DFT results

Ag8As (space group I4/mmm, tetragonal)
functional: DFT (r2SCAN)
ε″ (interband, 0.5 eV): 76
ε″ (interband, 0.75 eV): 65
ε″ (interband, 1 eV): 64
ε″ (interband, 1.25 eV): 47
ε″ (interband, 1.5 eV): 26
ε″ (interband, 2 eV): 13

Y2ZrSe5 (space group Cmcm, orthorhombic)
functional: r2SCAN+rVV10 shifted to the HSE06 gap
a-axis refractive index at 589 nm: 2.94
RI at 589 nm (along b): 2.99
refractive index for 589 nm light polarised parallel to the c-axis: 3.28

Mo2AlGe3 (space group P1, triclinic)
functional: DFT (r2SCAN)
ρ × λ (worst axis): 40.1 ×10⁻¹⁶ Ω m²

Ac2MgMnO6 (space group Fm-3m)
functional: r2SCAN+U
mean net atomic charge of Mg from Bader analysis: 1.75 e
mean net atomic charge of Mn from Bader analysis: 2.00 e
mean net atomic charge of Ac from Bader analysis: 2.28 e
mean net atomic charge of O from Bader analysis: -1.39 e

TlAs4O6I (space group P6/mmm, hexagonal)
functional: r2SCAN+rVV10
valence-band hole effective mass within the ab plane: 0.68 mₑ
hole effective mass along [001]: 2.9 mₑ

La2C2F (space group C2/c)
functional: DFT (r2SCAN)
electronic DOS at the Fermi energy: 0.23 per eV per atom

YPdPtAg (space group Pmmm)
functional: DFT (r2SCAN)
ρ × λ (worst axis): 33.1 ×10⁻¹⁶ Ω m²

β-BiB3O6
functional: hybrid DFT (HSE06)
theoretical minimum vertical gap between the valence and conduction bands: 5.80 eV
theoretical Eg (with SOC): 4.60 eV
theoretical minimum direct band gap with spin-orbit coupling: 4.70 eV
observed: BiB3O6 (C2): band gap = 4.55 eV (single crystal)

Sr2MgH6 (space group P-3m1)
functional: DFT (r2SCAN)
EFG tensor eigenvalue Vzz for Sr: -3.63 ×10²¹ V/m²
Sr quadrupolar asymmetry parameter ηQ: 0.00
absolute value of the nuclear quadrupole coupling constant of strontium: 26.8 MHz
highest nuclear quadrupole resonance frequency of strontium: 4.46 MHz
EFG tensor eigenvalue Vzz for Mg: 0.90 ×10²¹ V/m²
Mg quadrupolar asymmetry parameter ηQ: 0.00

Sc5Pd2Ga5 (space group Immm, orthorhombic)
functional: DFT (r2SCAN)
mean net atomic charge of Sc from Bader analysis: 1.48 e
mean net atomic charge of Pd from Bader analysis: -1.40 e
mean net atomic charge of Ga from Bader analysis: -0.92 e

La2YScO (space group P4/mmm, tetragonal)
functional: r2SCAN+rVV10
ε″ (interband, 0.5 eV): 44
ε″ (interband, 0.75 eV): 35
ε″ (interband, 1 eV): 40
ε″ (interband, 1.25 eV): 33
ε″ (interband, 1.5 eV): 22
ε″ (interband, 2 eV): 17

La2Zn5In (space group Cmcm, orthorhombic)
functional: DFT (r2SCAN)
electronic DOS at the Fermi energy: 0.50 per eV per atom